First-principles data

At the PET-OMat-S (machine-learned potential) level, GaB3N2P2 [#187] (remark: doubtful: it includes the strain energy of another functional's geometry) shows a ΔHf of 0.13 eV/atom.
At the LDA level, hcp lanthanum (+1.2% uniaxial strain along [11-20]) shows a cell volume per atom of 35.5 Å^3/atom. As measured, unstrained La (Fm-3m) has a volume of 37.30 Å³/atom (diffraction).
At the PBE level, HfTiGe2 [Amm2] shows a near-Fermi-level density of states (DOS, window half-width ≈ 0.2 eV) of 0.444 states/eV per atom and an average band velocity magnitude at EF of 4.107 10⁵ m/s.
According to PET-OMat-S (machine-learned potential), ordered Cd0.5Zn0.5Se [#160] has a cell volume per atom of 26.7 Å^3/atom.